HSE06 predicts that Ba3SnO (space group Imma) has a volume per atom of 32.6 Å^3/atom. Experimentally, Ba3SnO (Pm-3m) has a volume of 32.34 Å³/atom (diffraction).
r²SCAN predicts that the lanthanum copper silicide LaCu$_{2}$Si$_{2}$ (space group I4/mmm) has a r2SCAN electron-phonon resistivity at 300 K in the lowest-resistivity direction of 12.31 μΩ·cm, a resistivity anisotropy ρ$_{max}$/ρ$_{min}$ (r2SCAN) of 1.08, a r2SCAN electron-phonon resistivity at 77 K in the Ziman approximation of 1.84 μΩ·cm, a temperature coefficient of resistivity (TCR) due to electron-phonon scattering at 300 K, calculated with r2SCAN of 0.38 % per K, a Drude scattering time τ at 300 K of 15.0 fs and a ħω_p (r²SCAN) of 5.03 eV.
r2SCAN+rVV10 gives GaOBr (space group Pca2$_{1}$) a calculated E$_{gap}$ of 2.48 eV.
r²SCAN predicts that the strontium tungsten oxide Sr$_{3}$W$_{2}$O$_{9}$ (space group C2/c) has a total (electronic + ionic) dielectric constant of 46.8.
HSE06 gives Zn$_{2}$NF (space group P2$_{1}$2$_{1}$2$_{1}$) a calculated smallest direct band-gap energy E$_{g}$,dir of 2.84 eV.
r2SCAN+rVV10 gives intermetallic CsAu (space group Pm$\bar{3}$m) a ρ of 7.45 g/cm³, an energy relative to the most stable decomposition products of -20 meV/atom and a cohesion energy of 2.61 eV per atom. When CsAu (Pm-3m) is measured, the density is 7.065 g/cm³ (CsCl type).
r²SCAN predicts that the calcium tantalum nitride CaTaN$_{2}$ (space group R$\bar{3}$m) has a ρ of 8.59 g/cm³ and an electronic density of states at the Fermi level N(E$_{F}$) of 0.313 per eV per atom.
HSE06+D3 gives InTeI (space group Cmc2$_{1}$) a magnetic moment of 0.00 μ_B/atom.
r2SCAN, averaged at 300 K predicts that the lead mercury bromide Pb$_{2}$HgBr$_{6}$ (space group P$\bar{1}$) has a mean hole effective mass m$_{h}$* of 1.39 mₑ.
rev-vdW-DF2 predicts that Cd(OH)$_{2}$ (space group P2$_{1}$) has a ρ of 5.06 g/cm³ and an energy relative to the most stable decomposition products of 16 meV/atom. As measured, Cd(OH)2 (phase not stated) has a density of 4.79 g/cm³ (288 K, listed as trigonal or amorphous).
r²SCAN predicts that NaPd3H2 (space group Cmmm) has a ΔH$_{f}$ of -0.19 eV per atom.
r²SCAN gives the potassium platinum hydride K$_{3}$PtH$_{6}$ (space group I4/mmm) a magnetic moment of 0.00 μ_B/atom.
r2SCAN+rVV10 gives CdIBr (space group C2/m) a magnetic moment of 0.00 μ_B/atom.
PBEsol predicts that PdSbAs (space group P213) has an ω$_{log}$ of 13.5 meV and a twice the first moment of the Eliashberg function α²F(ω) of 79 meV².
DD-RSH-CAM with spin-orbit coupling gives HfSeS (space group R3m) a calculated E$_{gap}$ of 1.02 eV.
Boltzmann equation in PET-MAD, on a structure that the potential relaxed and DFT didn't gives NaAg2AuO2 (space group Ibam) (temperature: 300) a relative coherence contribution to the lattice thermal conductivity at 300 K (BTE, machine-learned potential) of 9 %, a MLIP-BTE ratio of four-phonon to total scattering for heat-conducting modes at T = 300 K of 20 % and a Λ at κ$_{cum}$/κ$_{L}$ = 0.5 (MLP-based phonon BTE, 300 K) of 8.7 nm.
r²SCAN gives epsilon-Cd(IO$_{3}$)$_{2}$ an ion-clamped dielectric constant of 4.06, a lowest Γ-point optical vibrational wavenumber of 34 cm^-1, a maximum phonon frequency ω$_{max}$ at Γ (with NAC) of 814 cm^-1, an average frequency ω$_{avg}$ of the polar lattice vibrations of 91 cm^-1 and a phonon contribution to the static relative permittivity of 7.3.
r2SCAN+rVV10 gives the lithium hafnium chloride Li$_{2}$HfCl$_{6}$ (space group P$\bar{3}$1m) a ΔH$_{f}$ of -2.18 eV per atom.
r²SCAN gives Cu$_{2}$GeTe$_{2}$ (space group P$\bar{3}$m1) a calculated smallest direct band-gap energy E$_{g}$,dir of 0.73 eV.
r²SCAN gives BaAlGeH (space group P3m1) a volume per atom of 21.5 Å^3/atom. When BaAlGeH (P3m1) is measured, the volume is 21.32 Å³/atom (300 K, diffraction).
r2SCAN+rVV10 predicts that RbB$_{2}$F$_{7}$ (space group C2) has a volume per atom of 15.1 Å^3/atom.
HSE06 gives CaGa$_{2}$Br$_{5}$Cl (space group P2$_{1}$2$_{1}$2$_{1}$) a calculated E$_{gap}$ of 4.58 eV.
r2SCAN+rVV10 predicts that As$_{2}$O (space group Pmn2$_{1}$) has a total (electronic + ionic) dielectric constant of 16.1.
r²SCAN gives the cesium vanadium tungsten oxide CsVWO$_{6}$ (space group C2) a calculated E$_{gap}$ of 2.56 eV.
r²SCAN predicts that ThB2 (space group P6/mmm) has a r2SCAN electron-phonon resistivity at 300 K in the lowest-resistivity direction of 12.66 μΩ·cm, a resistivity anisotropy ρ$_{max}$/ρ$_{min}$ (r2SCAN) of 1.16, a r2SCAN electron-phonon resistivity at 77 K in the Ziman approximation of 1.42 μΩ·cm, a temperature coefficient of resistivity (TCR) due to electron-phonon scattering at 300 K, calculated with r2SCAN of 0.461 % per K, a Drude scattering time τ at 300 K of 17.4 fs and a ħω_p (r²SCAN) of 4.49 eV.
r2SCAN+rVV10 predicts that the chromium selenide CrSe (space group P4$_{2}$/mmc) has a CBM effective mass of 0.61 mₑ.
r²SCAN gives intermetallic YbCd$_{2}$ (space group P6/mmm) an electron-phonon resistivity at 300 K along the direction of highest conductivity of 17.47 μΩ·cm, a maximum-to-minimum directional resistivity ratio of 1.48, a r2SCAN electron-phonon resistivity at 77 K in the Ziman approximation of 5.16 μΩ·cm, a temperature coefficient of resistivity (TCR) due to electron-phonon scattering at 300 K, calculated with r2SCAN of 0.339 % per K, a Drude relaxation time at 300 K (r2SCAN) of 11.6 fs and a ħω_p (r²SCAN) of 4.35 eV.
r²SCAN gives cubic Laves phase LuFe$_{2}$ a ρ of 10.14 g/cm³, an energy relative to the most stable decomposition products of 5 meV/atom, a cohesion energy of 4.61 eV per atom and an electronic density of states at the Fermi level N(E$_{F}$) of 1.01 per eV per atom.
Boltzmann equation in PET-MAD, on a structure that the potential relaxed and DFT didn't gives the barium platinum oxide Ba$_{2}$Pt$_{3}$O$_{8}$ (space group R$\bar{3}$m) (temperature: 300) a mean LTC at 300 K (phonon Boltzmann equation, machine-learned force field) of 10.07 W/mK, a lattice contribution to the thermal conductivity at 300 K, maximum over all directions (Boltzmann transport, machine-learnt potential) of 11.60 W/mK, a MLIP-BTE phonon thermal conductivity at 300 K, minimised over all directions of 7.02 W/mK, a lattice thermal conductivity anisotropy ratio κ$_{max}$/κ$_{min}$ at 300 K (BTE, machine-learned potential) of 1.65, an isotopically pure mean κ$_{L}$ at 300 K (MLIP, BTE) of 10.13 W/mK and a mean ratio of phonon linewidth to phonon frequency at 300 K from the Boltzmann equation with MLIP force constants of 1.0 %.
r²SCAN predicts that the scandium molybdenum carbide ScMo$_{3}$C$_{3}$ (space group Pm$\bar{3}$m) has a √⟨v_F²⟩ of 4.60 10⁵ m/s.
a learned potential, which relaxed it where DFT didn't predicts that the technetium germanide Tc$_{4}$Ge (space group P$\bar{3}$m1) has a volume from machine-learning force field relaxation without DFT refinement of 14.32 Å^3/atom, a formation energy E$_{f}$ from a purely MLIP-based relaxation of 0.009 eV per atom and a MLIP hull distance at the MLIP-optimized geometry of 113 meV/atom.
r²SCAN gives Ruddlesden–Popper Nd$_{2}$Ti$_{2}$O$_{5}$S$_{2}$ (remark: 4f moments left out) a magnetic moment of 0.00 μ_B/atom.